Relaxed structures from a DFT study of interstitial Cr in C (Fd-3m)

They can include metastable forms and reference structures, such as a clean host or a free molecule. Learned potentials proposed many of the starting structures, and made any amorphous part.

A periodic cell (C128Cr, charge -1, net moment 1 μB), relaxed in r2SCAN with forces of up to 0.46 eV/Å left:
129
Lattice="7.1195 -7.1195 0 7.1195 0 7.1195 0 -7.1195 7.1195" pbc="T T T"
C 4.899 -3.995 1.345
C 3.105 -2.243 1.32
C 1.324 -0.446 1.332
C 6.694 -5.774 1.359
C 7.552 -8.46 2.224
C 5.79 -6.674 2.232
C 4.007 -4.894 2.226
C 2.212 -3.121 2.228
C 3.005 -0.525 3.037
C 6.676 -7.562 3.12
C 4.899 -5.784 3.117
C 8.452 -5.783 3.112
C 3.114 -4.011 3.112
C 6.68 -4.006 3.114
C 4.903 -2.267 3.078
C 1.321 -2.23 3.12
C 7.577 -10.217 4.008
C 9.308 -8.474 3.992
C 5.785 -8.447 4.007
C 4.006 -6.671 4.006
C 7.566 -6.67 4.006
C 2.228 -4.893 4.007
C 5.786 -4.894 4.006
C 4.002 -3.128 3.994
C 4.789 -0.639 4.661
C 6.683 -9.324 4.906
C 4.897 -7.559 4.896
C 8.459 -7.552 4.895
C 3.118 -5.783 4.896
C 6.676 -5.782 4.896
C 1.356 -3.987 4.905
C 4.895 -4.007 4.892
C 8.433 -3.983 4.888
C 3.095 -2.244 4.886
C 6.682 -2.232 4.884
C 10.093 -5.617 5.01
C 11.11 -8.474 5.728
C 7.625 -11.977 5.824
C 5.78 -10.184 5.825
C 9.35 -10.232 5.782
C 4.002 -8.447 5.785
C 7.573 -8.439 5.787
C 2.228 -6.672 5.787
C 5.786 -6.671 5.785
C 9.333 -6.638 5.798
C 4.007 -4.895 5.785
C 7.557 -4.889 5.788
C 5.785 -3.116 5.778
C 10.258 -7.546 6.648
C 6.687 -11.099 6.697
C 4.896 -9.324 6.692
C 8.47 -9.333 6.674
C 3.112 -7.566 6.67
C 6.68 -7.559 6.675
C 1.361 -5.776 6.695
C 4.895 -5.787 6.675
C 8.44 -5.782 6.693
C 3.122 -4.004 6.677
C 6.668 -4.006 6.676
C 10.207 -3.943 6.729
C 4.895 -2.222 6.655
C 8.441 -2.217 6.671
C 6.711 -0.471 6.699
C 12.14 -5.83 6.825
C 7.586 -13.799 7.585
C 5.801 -11.979 7.61
C 9.352 -12.016 7.568
C 3.999 -10.22 7.58
C 7.579 -10.22 7.572
C 11.132 -10.238 7.564
C 2.214 -8.456 7.56
C 5.787 -8.46 7.554
C 12.902 -8.464 7.564
C 9.363 -8.441 7.555
C 4.002 -6.686 7.554
C 7.565 -6.667 7.569
C 11.152 -6.681 7.58
C 5.785 -4.902 7.568
C 9.331 -4.885 7.584
C 7.553 -3.117 7.567
C 10.247 -9.342 8.45
C 4.903 -7.6 8.417
C 3.098 -5.796 8.438
C 8.468 -11.12 8.459
C 6.685 -9.342 8.455
C 8.468 -7.56 8.45
C 12.018 -7.575 8.466
C 6.68 -5.796 8.454
C 10.244 -5.782 8.454
C 4.894 -4.029 8.465
C 8.443 -4.011 8.466
C 6.662 -2.234 8.458
C 9.309 -13.809 9.324
C 11.111 -12.073 9.333
C 5.787 -10.247 9.334
C 9.36 -10.236 9.346
C 3.981 -8.506 9.294
C 7.581 -8.454 9.342
C 11.13 -8.452 9.345
C 5.809 -6.721 9.29
C 9.35 -6.668 9.344
C 7.574 -12.012 9.353
C 12.896 -10.242 9.351
C 7.555 -4.898 9.354
C 4.792 -6.028 10.058
C 10.248 -11.14 10.237
C 8.465 -9.345 10.234
C 12.012 -9.331 10.228
C 6.69 -7.575 10.226
C 10.239 -7.56 10.234
C 8.457 -5.784 10.237
C 6.688 -3.985 10.248
C 4.04 -6.993 10.816
C 9.315 -11.997 11.119
C 7.561 -10.23 11.125
C 11.122 -10.198 11.111
C 5.81 -8.515 11.081
C 9.344 -8.446 11.125
C 7.574 -6.668 11.139
C 13.041 -11.802 11.264
Cr 11.963 -13.011 11.952
C 12.015 -10.977 12.038
C 10.225 -9.327 12.014
C 8.458 -7.565 12.016
C 6.811 -5.744 12.084
C 10.931 -11.827 12.895
C 9.317 -10.205 12.914
C 7.564 -8.46 12.904
C 13.084 -13.696 13.128

A periodic cell (C128Cr, charge +1, net moment 1 μB), relaxed in r2SCAN with forces of up to 0.39 eV/Å left:
129
Lattice="7.1195 -7.1195 0 7.1195 0 7.1195 0 -7.1195 7.1195" pbc="T T T"
C 3.101 -2.239 1.321
C 1.314 -0.447 1.325
C 6.689 -5.777 1.359
C 4.897 -3.99 1.352
C 7.546 -8.459 2.221
C 5.786 -6.672 2.233
C 4.004 -4.894 2.231
C 2.212 -3.122 2.226
C 2.989 -0.529 3.032
C 6.674 -7.561 3.118
C 4.897 -5.782 3.12
C 8.455 -5.788 3.122
C 3.113 -4.009 3.114
C 6.681 -4.005 3.119
C 4.901 -2.266 3.079
C 1.314 -2.235 3.113
C 7.575 -10.218 4.011
C 9.3 -8.481 3.991
C 5.786 -8.446 4.008
C 4.007 -6.672 4.007
C 7.562 -6.671 4.008
C 2.231 -4.891 4.009
C 5.786 -4.894 4.007
C 4.001 -3.128 3.995
C 4.773 -0.651 4.662
C 6.689 -9.32 4.903
C 4.897 -7.559 4.897
C 8.455 -7.556 4.891
C 3.12 -5.782 4.897
C 6.675 -5.782 4.897
C 1.361 -3.984 4.905
C 4.895 -4.007 4.892
C 8.439 -3.988 4.898
C 3.091 -2.246 4.883
C 6.684 -2.234 4.886
C 10.121 -5.659 5.016
C 11.099 -8.478 5.736
C 7.637 -11.964 5.835
C 5.801 -10.181 5.825
C 9.351 -10.23 5.785
C 4.005 -8.447 5.785
C 7.575 -8.439 5.788
C 2.231 -6.67 5.788
C 5.786 -6.672 5.785
C 9.333 -6.658 5.799
C 4.007 -4.894 5.785
C 7.557 -4.89 5.789
C 5.784 -3.116 5.778
C 6.695 -11.096 6.702
C 4.897 -9.326 6.69
C 8.468 -9.334 6.677
C 3.113 -7.566 6.67
C 6.681 -7.56 6.674
C 10.249 -7.555 6.657
C 1.361 -5.774 6.695
C 4.895 -5.787 6.672
C 8.441 -5.782 6.69
C 3.121 -4.004 6.675
C 6.667 -4.004 6.675
C 10.198 -3.941 6.737
C 4.893 -2.223 6.655
C 8.441 -2.214 6.674
C 6.693 -0.456 6.692
C 12.046 -5.757 6.812
C 7.576 -13.787 7.58
C 5.802 -11.974 7.617
C 9.351 -12.013 7.568
C 3.999 -10.215 7.584
C 7.581 -10.217 7.581
C 11.127 -10.237 7.562
C 2.212 -8.453 7.558
C 5.791 -8.46 7.553
C 12.893 -8.455 7.561
C 9.359 -8.448 7.561
C 4.001 -6.684 7.551
C 7.568 -6.671 7.566
C 11.128 -6.678 7.589
C 5.784 -4.901 7.564
C 9.326 -4.888 7.587
C 7.552 -3.115 7.564
C 4.9 -7.6 8.413
C 3.09 -5.797 8.432
C 6.684 -5.793 8.445
C 8.468 -11.121 8.464
C 6.684 -9.34 8.459
C 10.246 -9.345 8.454
C 8.467 -7.561 8.452
C 12.017 -7.568 8.465
C 10.232 -5.782 8.466
C 4.893 -4.024 8.457
C 8.441 -4.006 8.464
C 6.66 -2.228 8.451
C 9.301 -13.808 9.318
C 11.1 -12.063 9.32
C 5.791 -10.245 9.339
C 12.893 -10.238 9.343
C 3.985 -8.506 9.293
C 7.583 -8.454 9.344
C 11.127 -8.452 9.347
C 5.815 -6.715 9.284
C 9.347 -6.672 9.349
C 7.562 -4.901 9.347
C 7.575 -12.009 9.359
C 9.359 -10.237 9.351
C 4.77 -6.021 10.028
C 10.25 -11.141 10.244
C 8.466 -9.346 10.237
C 12.017 -9.333 10.231
C 6.69 -7.571 10.227
C 10.239 -7.561 10.237
C 8.463 -5.781 10.237
C 6.693 -3.987 10.224
C 4.039 -7.007 10.792
C 9.331 -11.996 11.14
C 7.568 -10.232 11.127
C 11.127 -10.207 11.12
C 5.816 -8.515 11.084
C 9.347 -8.449 11.126
C 7.586 -6.666 11.133
C 13.067 -11.84 11.232
Cr 11.976 -12.997 11.917
C 12.045 -10.984 12.042
C 10.231 -9.331 12.017
C 8.463 -7.562 12.017
C 6.828 -5.718 12.081
C 9.325 -10.211 12.911
C 7.562 -8.452 12.897
C 11.021 -11.903 13.016
C 13.066 -13.69 13.073
